First-principles data

Task: estimate the HSE06 result for Cd2SnO4 [Pbam] (on the r2SCAN structure).
Answer: computed E$_{g}$ (direct) 2.09 eV

Task: estimate the LC-ωPBE result for defect chalcopyrite zinc gallium selenide [I-4] (r2SCAN-optimized structure).
Answer: computed E$_{g}$ (direct) 7.05 eV
Experiment gives it a band gap of 2.2 eV (defect chalcopyrite, 298 K, approximate).

Task: estimate the B3LYP result for thallium bismuth telluride [R-3m] (using the r2SCAN-rVV10 relaxed structure).
Answer: computed E$_{g}$ (direct) 1.08 eV

Q: What does HSE06 give for monoclinic ZrO2 [P21/c]?
A: The computed E$_{g}$ (direct) is 5.34 eV.
Experiment gives it a smallest direct gap of 5.3 eV (monoclinic, electron energy loss spectroscopy).

Task: estimate the r2SCANh result for B$_{3}$Ba$_{6}$S$_{12}$Sb [P2$_{1}$/c].
Answer: computed E$_{g}$ (direct) 3.44 eV

Q: What does revPBE+D3 give for O$_{8}$Te$_{3}$Zr [Ia-3]?
A: The computed E$_{g}$ (direct) is 3.68 eV.

Task: estimate the r2SCAN0 result for B$_{3}$KO$_{9}$Zn$_{4}$ [P2/c].
Answer: computed E$_{g}$ (direct) 5.86 eV

Q: What does LAK give for stannite copper cadmium tin selenide [I-42m] (r2SCAN-optimized structure)?
A: The computed E$_{g}$ (direct) is 0.19 eV.
Experiment gives it a band gap of 0.94 eV (stannite, direct).

Q: What does QSGW with the vertex give for tetragonal bismuthyl bromide (using the r2SCAN-rVV10 relaxed structure)?
A: The computed E$_{g}$ (direct) is 4.06 eV.
Experiment gives it a smallest direct gap of 3.0 eV (293 K, optical absorption).

Task: estimate the r2SCAN+rVV10, corrected for spin-orbit coupling result for half-Heusler PtSnTi.
Answer: computed E$_{g}$ (direct) 1.56 eV

Q: What does HSE06 give for perovskite potassium trifluorozincate?
A: The computed E$_{g}$ (direct) is 7.86 eV.

Task: estimate the HSE06 result for rhombohedral gallium trifluoride.
Answer: computed E$_{g}$ (direct) 7.45 eV
Experimentally, GaF3 (R-3c) has a band gap of 9.8 eV.

Q: What does HSEsol give for calcium iridate [Cmcm]?
A: The computed E$_{g}$ (direct) is 1.41 eV.

Q: What does HSEsol give for defect chalcopyrite cadmium indium telluride?
A: The computed E$_{g}$ (direct) is 1.65 eV.
Experiment gives it a smallest direct gap of 1.25 eV.

Q: What does HSE06+D3 give for CA2 [C2/c]?
A: The computed E$_{g}$ (direct) is 5.97 eV.

Q: What does revPBE+D3 give for tetragonal thallium monosulfide [I4/mcm]?
A: The computed E$_{g}$ (direct) is 0.91 eV.
Experiment gives TlS (TlS II, α-NaFeO2 type, R-3m) an optical gap of 1.0 eV (298 K, metastable high-pressure phase, measured at ambient pressure; approximate, ±0.1 eV, optical absorption).

Task: estimate the HISS result for BiKSe$_{2}$ [R-3m] (using the r2SCAN-rVV10 relaxed structure).
Answer: computed E$_{g}$ (direct) 2.35 eV
When BiKSe2 (alloy, Fm-3m) is measured, the band gap is 0.84 eV (diffuse reflectance).

Task: estimate the HISS result for sphalerite zinc telluride (using the r2SCAN-rVV10 relaxed structure).
Answer: computed E$_{g}$ (direct) 2.70 eV
Measurements on ZnTe (F-43m) find a band gap of 2.26 eV.

Q: What does B3LYP give for Cl$_{5}$Hg$_{7}$InS$_{6}$ [P-1] (using the r2SCAN-rVV10 relaxed structure) (remark: it relaxed far from the starting structure)?
A: The computed E$_{g}$ (direct) is 2.82 eV.

Q: What does PBEsol give for corundum-type Mg4Ta2O9 [P-3c1]?
A: The computed E$_{g}$ (direct) is 4.28 eV.

Task: estimate the DD-r2SCANH with spin-orbit coupling result for Sr2Si5N8 [Pmn21] (on the r2SCAN structure).
Answer: computed E$_{g}$ (direct) 5.40 eV
Experimentally, it has an optical gap of 4.4 eV (approximate, reflection spectrum).

Task: estimate the QSGW with the vertex result for beryllium telluride [F-43m] (r2SCAN-optimized structure).
Answer: computed E$_{g}$ (direct) 5.11 eV
As measured, BeTe (F-43m) has a smallest direct gap of 4.2 eV.

Task: estimate the DD-r2SCANH with spin-orbit coupling result for Hg$_{3}$Te$_{4}$Tl$_{2}$ [C2/c] (using the r2SCAN-rVV10 relaxed structure).
Answer: computed E$_{g}$ (direct) 1.16 eV
Experimentally, it has an optical gap of 0.9 eV (at an unstated temperature).

Task: estimate the G0W0 from PBE result for chalcopyrite magnesium silicon phosphide (r2SCAN-optimized structure).
Answer: computed E$_{g}$ (direct) 2.17 eV
Experimentally, it has a band gap of 2.03 eV (chalcopyrite, 298 K, pseudodirect, E perpendicular to c, photoconductivity).